Q: What does MACE-MPA-0 (machine-learned potential) give for Pb2HfSnO6 (R3m)?
A: The volume is 14.5 Å³/atom.

Task: estimate the rSCAN result for a 2D sheet of Hf2TeSeS2 (biaxial strain ε_∥ = +1.5%).
Answer: ionization energy 6.01 eV

Q: What does PBE give for CsCl-type PdIn?
A: The volume is 18.1 Å³/atom.

Task: estimate the r2SCAN+D3(BJ) result for a 2D sheet of In2Ga4Se3S3.
Answer: mean electron effective mass 0.25 m_e

Task: estimate the EAM (force field) result for B11 ZrAg (P4/nmm) (remark: doubtful: it relaxed to a cell whose proportions differ from the given one's by over 8%).
Answer: volume 20.4 Å³/atom
When it is measured, the volume is 19.85 Å³/atom (diffraction).

Task: estimate the PBEsol result for W3Mo3Co7 (R3m) (+2% uniaxial strain along [0001]).
Answer: volume 12.5 Å³/atom

Q: What does GLLB-SC give for BaCaOSe (P4/mmm) (under an applied pressure of 1.5 GPa)?
A: The theoretical smallest direct gap is 3.927 eV.

Task: estimate the PW91 result for LiTlGe (P63mc).
Answer: volume 22.9 Å³/atom

Task: estimate the optB88-vdW result for NbTiSiGe (Pmmm).
Answer: density of states within about 0.2 eV of the Fermi level 0.605 states/eV per atom and mean Fermi velocity 4.697 10⁵ m/s

Q: What does PBE give for HfVMoSi6 (P2)?
A: The volume is 14.2 Å³/atom.

Task: estimate the PBE0 result for CoSbS (P213) (-0.5% [001] uniaxial strain) (remark: doubtful: the step to a band edge, which was taken from another method's bands, may not hold here).
Answer: theoretical smallest direct gap 2.257 eV
As measured, unstrained CoSbS (Pbca) has a band gap of 0.69 eV (thermal gap from high-temperature resistivity, Arrhenius fit of resistivity).

Q: What does LDA give for Cu2InAlTe4 (I-4) (-1.2% [110] uniaxial strain)?
A: The theoretical smallest direct gap is 0.397 eV.

Q: What does r2SCAN give for ilmenite-type LiNbO3 (R-3)?
A: The hole mass (harmonic mean over directions) is 1.886 m_e.

Task: estimate the PBEsol result for Cd2HgS2Se (P3m1).
Answer: formation energy -0.44 eV/atom

Task: estimate the PBEsol result for Pb2TiSiO6 (Fm-3m).
Answer: static dielectric constant 130.2

Task: estimate the SevenNet-0 (machine-learned potential) result for NbZrTi2O8 (Imm2).
Answer: formation energy -2.97 eV/atom

Q: What does PBE+D3(BJ) give for TaW3S6Te2 (P3m1) (+1.5% uniaxial strain along [1-100])?
A: The volume is 19.2 Å³/atom.

Task: estimate the PBE result for ordered In0.5Al0.5Bi (P3m1).
Answer: density 6.354 g/cm³, mean distance to the nearest neighbour 2.835 Å, lattice constant a 4.681 Å, lattice constant c 7.709 Å and mean distance from the Bi site to its 4 nearest neighbours 2.876 Å

Q: What does r2SCAN give for AlB3N4 (P-4m2) (+3% (110) biaxial strain, out-of-plane dimension fixed)?
A: The hole mass (harmonic mean over directions) is 0.731 m_e, the energy relative to the unstrained cell is 28.68 meV/atom and the mean in-plane stress, positive in tension is 21.46 GPa.

Q: What does WC give for a 2D sheet of ReMoTe4?
A: The theoretical band gap is 0.00 eV.

Q: What does PBE give for a 2D sheet of ordered WS1.5Se0.5 (biaxial strain ε_∥ = +1.5%)?
A: The theoretical band gap is 1.47 eV.

Task: estimate the PBEsol result for spinel Co3O4.
Answer: volume 9.0 Å³/atom
As measured, Co3O4 (Fd-3m) has a volume of 9.43 Å³/atom (296 K, diffraction).

Task: estimate the MACE-MPA-0+D3(BJ) (machine-learned potential) result for PbCaHfSnO6 (F-43m).
Answer: volume 13.6 Å³/atom

Task: estimate the PBE result for KSbO3 (R-3) ([0001], [11-20] shear strain component = +4.5%).
Answer: mean electron effective mass 0.45 m_e

Task: estimate the PBE result for Ag2CuSn (P21/m) (biaxially strained by +2.4% in the (001) plane) (remark: doubtful: the k-mesh, or the interpolation on it, may be too coarse).
Answer: density of states within about 0.2 eV of the Fermi level 0.273 states/eV per atom

Q: What does PBEsol give for Pb2CaI6 (P3m1) (remark: doubtful: it includes the strain energy of another functional's geometry)?
A: The formation energy is -1.16 eV/atom.

Q: What does AM05 give for ordered Sn0.5Si0.5O2 (Cmmm)?
A: The mean electron effective mass is 0.26 m_e.

Task: estimate the PBE result for a 2D sheet of PtSSe (remark: doubtful).
Answer: ionization energy 5.62 eV

Q: What does PBEsol give for Li2TaNbO6 (R-3) (+4.5% biaxial strain in the (0001) plane, other dimensions held)?
A: The hole mass (harmonic mean over directions) is 2.345 m_e, the energy relative to the unstrained cell is 35.83 meV/atom and the mean in-plane stress, positive in tension is 10.99 GPa.

Task: estimate the EAM (force field) result for Ni4Ti3Al (Im-3m).
Answer: lowest optical phonon at the zone centre (negative if imaginary) 23.46 cm⁻¹

Q: What does PBE give for ZrO2 (Pca21) (-1.2% uniaxial strain along [001])?
A: The theoretical smallest direct gap is 4.093 eV.
Experimentally, unstrained ZrO2 (monoclinic, P21/c) has a smallest direct gap of 5.3 eV (electron energy loss spectroscopy).

Q: What does revPBE give for L12 Pt3In (Pm-3m) (biaxially strained by +0.8% in the (111) plane) (remark: doubtful: it includes the strain energy of another functional's geometry)?
A: The energy relative to the unstrained cell is -7.887 meV/atom.